{"compound": "RTP (rubidium titanyl phosphate)", "method": "GGA-PBEsol", "bulk modulus [GPa]": 85}
{"compound": "NiSO₄·H₂O", "space_group": "C2/c, monoclinic", "method": "vdW-DF3-opt2", "bulk modulus [GPa]": 72, "observed": "bulk modulus = 60 GPa (monoclinic kieserite type (alpha), high-pressure crystallography)"}